DFT results

- InB2N2P (Cm): DFT (PBEsol) (remark: doubtful) orientationally averaged effective hole mass (harmonic average) 0.542 m₀
- zincblende ScN: SevenNet-l3i5 (machine-learned potential) atomic volume 14.7 Å^3/atom; vs measured: ScN (Fm-3m): volume 10.94 Å³/atom (diffraction)